Computed values

Compound & Space group & Case & measured & Theory & Remark & Maximum zone-center phonon frequency (no LO-TO splitting) [cm^-1] \\
\hline
RuO$_{2}$ & No. 136 & - & highest zone-centre phonon 715 cm⁻¹ (rutile, B2g, highest of Raman-active modes only, Raman scattering) & PBEsol & doubtful; without LO-TO splitting & 716 \\
L12 Pt3Sn & Pm-3m & at 3 GPa & - & PET-OMAD-S (machine-learned potential) & without LO-TO splitting & 178 \\
TiSi2C3 & I-4m2 & - & - & PBEsol & without LO-TO splitting & 823 \\
AgMo$_{3}$ & No. 221 & - & - & LDA & without LO-TO splitting & 240 \\
KLaS2 & R-3m & +3% biaxial strain in the (0001) plane & - & PET-OMAD-S (machine-learned potential) & without LO-TO splitting & 208 \\
TiRh3 & Pm-3m & - & - & PBE & without LO-TO splitting & 212 \\
MoRhAl$_{2}$ & No. 123 & - & - & MACE-MPA-0 (machine-learned potential) & without LO-TO splitting & 275 \\
CdO & Fm-3m & -0.75% biaxial strain in the (111) plane & unstrained CdO (rocksalt, Fm-3m): highest zone-centre phonon 262 cm⁻¹ (infrared measurements) & PBEsol & without LO-TO splitting & 262 \\
Ti$_{2}$NbCN$_{2}$ & No. 139 & - & - & PBEsol & without LO-TO splitting & 658 \\
TiAlN$_{2}$ & No. 115 & - & - & PBE & without LO-TO splitting & 644 \\
NiCu$_{2}$ & No. 71 & - & - & PET-OMAD-S (machine-learned potential) & without LO-TO splitting & 239 \\
rutile-type SiO$_{2}$ & - & - & highest zone-centre phonon 966.2 cm⁻¹ (Raman) & PBEsol & without LO-TO splitting & 927 \\
TaWMoAl & No. 216 & - & - & EAM (force field) & without LO-TO splitting & 282 \\
LuCuS$_{2}$ & No. 156 & - & - & PET-OMAD-S (machine-learned potential) & without LO-TO splitting & 325 \\
β-Sn & No. 141 & under biaxial strain of +1.6% in the (001) plane & Sn (β-Sn, I41/amd): highest zone-centre phonon 126.6 cm⁻¹ (Γ5 mode, zero-pressure value of fit to pressure data, Raman spectroscopy) & GFN1-xTB (tight binding) & without LO-TO splitting & 194 \\
Ti$_{2}$Cd & No. 139 & under biaxial strain of +1.6% in the (001) plane & - & r²SCAN & without LO-TO splitting & 275 \\
purple plague (AuAl2) & Fm-3m & - & - & EAM (force field) & without LO-TO splitting & 191 \\
Au2AgSn & P-6m2 & - & - & PBEsol & without LO-TO splitting & 166 \\
SnMoSe$_{4}$ & No. 82 & - & - & PBEsol & without LO-TO splitting & 320 \\
spinel Mg$_{2}$SiO$_{4}$ & - & under biaxial strain of +1.6% in the (001) plane & unstrained Mg2SiO4 (spinel, Fd-3m): highest zone-centre phonon 837 cm⁻¹ (powder, micro-Raman) & PBEsol & without LO-TO splitting & 793 \\
rutile SnO$_{2}$ & - & under biaxial strain of -4.5% in the (001) plane & unstrained SnO2 (P42/mnm): highest zone-centre phonon 781 cm⁻¹ (Raman) & PBEsol & without LO-TO splitting & 809 \\
Be$_{5}$Pt & No. 216 & - & - & LDA & without LO-TO splitting & 892 \\
ThCr2Si2-type BaNi$_{2}$As$_{2}$ & - & - & highest zone-centre phonon 235.2 cm⁻¹ (tetragonal ThCr2Si2-type, single crystal, 300 K, polarised Raman scattering) & PET-OMat-S (machine-learned potential) & without LO-TO splitting & 230 \\
hexagonal LiI & - & +3% [11$\bar{2}$0]/[0001] shear strain & LiI (Fm-3m): highest zone-centre phonon 144 cm⁻¹ (film, far-infrared transmission) & PBEsol & without LO-TO splitting & 309 \\
InAl3Sb4 & R3m & - & - & PBEsol & without LO-TO splitting & 321 \\
Hf₂WCN₂ & P3m1, trigonal & - & - & PBEsol & without LO-TO splitting & 710 \\
fergusonite LaNbO$_{4}$ & - & under 8 GPa pressure & LaNbO4 (monoclinic fergusonite, C2/c) at ambient pressure: highest zone-centre phonon 803.4 cm⁻¹ (powder, 300 K, Raman spectroscopy) & PET-OMAD-S (machine-learned potential) & without LO-TO splitting & 780 \\
KYO$_{2}$ & No. 166 & - & - & PET-OMAD-S (machine-learned potential) & without LO-TO splitting & 464 \\
Au$_{2}$InSn & No. 187 & - & - & MACE-MPA-0 (machine-learned potential) & without LO-TO splitting & 145 \\
NiCuAl$_{2}$ & No. 123 & - & - & PET-OMat-S (machine-learned potential) & without LO-TO splitting & 346 \\
wurtzite AlN & No. 186 & under 4 GPa pressure & AlN (F-43m): highest zone-centre phonon 646 cm⁻¹ (film, infrared spectroscopic ellipsometry) & PBE & without LO-TO splitting & 724 \\
cubic ReO$_{3}$ & No. 221 & under 5 GPa pressure & - & PBE & without LO-TO splitting & 740 \\